Simulation summary

1. GaAl<sub>2</sub>N<sub>3</sub> [P3m1]: DFT-r2SCAN calculated minimum direct band gap 3.683 eV; vs expt.: GaAl2N3 (alloy, P63mc): band gap 4.87 eV (film, optical transmittance and reflectance)
2. marcasite-type RuSb2 [Pnnm]: PET-MAD-S 1.6+D3(BJ) (machine-learned potential) lowest zone-center optical phonon frequency (negative if imaginary) 92.42 cm-1
3. cubic ZrN: DFT-PBE (remark: without LO-TO splitting) ω<sub>max</sub>(Γ) 477 cm-1
4. Ba<sub>4</sub>BiSb [I4mm]: DFT-PBEsol average volume per atom 44.3 Å³ per atom
5. LaAuAl<sub>3</sub> [I4mm]: DFT (LDA) mean density of states in a window of roughly ±0.2 eV centred on E<sub>F</sub> 0.249 states/eV per atom
6. D022 NbAl<sub>3</sub>: DFT-PBEsol mean density of states in a window of roughly ±0.2 eV centred on E<sub>F</sub> 0.134 states/eV per atom, in-plane Drude plasma frequency 1.612 eV, intraband plasma energy for polarisation parallel to the c axis 1.736 eV, bulk resistivity × MFP, directional mean 73.65 10⁻¹⁶ Ω m², basal-plane ρλ 79.23 10⁻¹⁶ Ω m²
7. TiTaMo2 [Pmmm]: DFT (LDA) average volume per atom 15.5 Å³ per atom
8. MnFe<sub>2</sub>Ni<sub>9</sub> [P-3m1]: SevenNet-0 (machine-learned potential) average volume per atom 11.1 Å³ per atom
9. ordered Cd<sub>0.6</sub>Hg<sub>0.2</sub>Zn<sub>0.2</sub>Te [Cm]: DFT-r2SCAN average volume per atom 33.9 Å³ per atom
10. cassiterite (SnO<sub>2</sub>), (110) in-plane biaxial strain of +2%, no out-of-plane cell relaxation: DFT (LDA) calculated band gap 0.49 eV; vs expt.: unstrained SnO2 (rutile, P42/mnm): band gap 3.5 eV
11. GeHf<sub>5</sub>N<sub>8</sub> [Pm]: HSE06@PBE calculated band gap 2.32 eV
12. CrBr<sub>2</sub> [C2/m], at 3 GPa: DFT (LDA) (remark: not the ground state; doubtful: it relaxed to a cell whose proportions differ from the given one's by over 8%) maximum site-projected spin moment 3.998 μB
13. AgAu<sub>2</sub> [Immm], (001) in-plane biaxial strain of -1.5%: DFT-PBEsol calculated band gap 0.00 eV
14. ScPd<sub>2</sub>In [Fm-3m], lattice parameters set to ScAg<sub>2</sub>In values: DFT-PBE calculated band gap 0.00 eV
15. ordered GaTe<sub>0.5</sub>S<sub>0.5</sub> [R-3m], (10-10) in-plane biaxial strain of -0.5%: DFT (LDA) mean density of states in a window of roughly ±0.2 eV centred on E<sub>F</sub> 0.429 states/eV per atom, mean Fermi velocity ⟨v<sub>F</sub>⟩ 8.339 10⁵ m/s, elastic strain energy 0.294 meV atom⁻¹, avg. in-plane stress (+ = tension) -0.500 GPa
16. MnFePtPd9 [P3m1]: DFT-PBEsol magnetization M 0.85 μ_B/atom